* SiGe (P-6m2): GW (G0W0@r2SCAN) calculated largest energy gap near the Fermi level 0.844 eV, calculated electronic gap between occupied and empty levels 0.844 eV; vs experiment: Si0.5Ge0.5 (alloy, amorphous): optical gap 1.43 eV (film, hydrogenated a-Si,Ge:H, about 50 at.% Ge, magnetron sputtered, Tauc plot)
* Bi4V2O11 (P-1), neutral O vacancy (site 5 of 6), 34-atom cell: hybrid DFT (HSE06) calculated largest energy gap near the Fermi level 2.117 eV, calculated electronic gap between occupied and empty levels 2.117 eV, net spin magnetization integrated over the cell 2 μ_B, highest spin magnetic moment among all atomic sites 1.530 μ_B
* BaPbZr2O6 (Cm), Cl substituting for O (site 2 of 4), 1 in 24: TASK calculated largest energy gap near the Fermi level 4.507 eV, calculated electronic gap between occupied and empty levels 0.000 eV
* Rb2HgGeSe4 (I-4), Ra replacing Rb (RaRb) (8-fold site), 1 in every 8 substituted: hybrid DFT (HSE06) calculated largest energy gap near the Fermi level 1.858 eV, calculated electronic gap between occupied and empty levels 0.000 eV
* CsRb2YI6 (R3), neutral Rb monovacancy (VRb) (site 1 of 2), 30-atom supercell: DFT (LDA) calculated largest energy gap near the Fermi level 3.118 eV, calculated electronic gap between occupied and empty levels 0.000 eV
* Hf2ZrSn2Se10 (P-3m1): r2SCAN0 calculated largest energy gap near the Fermi level 2.000 eV, calculated electronic gap between occupied and empty levels 2.000 eV
* delafossite CuAlO2 (R-3m): B1WC calculated largest energy gap near the Fermi level 3.407 eV, calculated electronic gap between occupied and empty levels 3.407 eV
* Sr2SnO4 (Pbam): DFT (r2SCAN) calculated largest energy gap near the Fermi level 3.100 eV, calculated electronic gap between occupied and empty levels 3.100 eV; vs experiment: Sr2SnO4 (Cmce): optical gap 4.6 eV (roughly, at an unstated temperature, by optical absorption)
* orthorhombic LaInO3, Y replacing In (YIn), 1 in every 8 substituted: DD-PBE0+SOC calculated largest energy gap near the Fermi level 5.133 eV, calculated electronic gap between occupied and empty levels 5.133 eV
* Pb4CdSe2Te3 (Cm), neutral Cd-on-Pb antisite (site 4 of 4), 30-atom cell: hybrid DFT (HSE06) calculated largest energy gap near the Fermi level 1.117 eV, calculated electronic gap between occupied and empty levels 1.117 eV
* palmierite-type Sr3V2O8, Sn replacing vanadium (Sn_V), 12.5% Sn-doped: TASK calculated largest energy gap near the Fermi level 4.331 eV; vs experiment: undoped Sr3V2O8 (R-3m): band gap 3.45 eV (powder, 295 K, UV-visible diffuse reflectance)
* NaUO3 (Pnma), Cl replacing O (ClO) (4-fold site), 1 in every 24 substituted: DFT (PBEsol) calculated largest energy gap near the Fermi level 0.200 eV, calculated electronic gap between occupied and empty levels 0.000 eV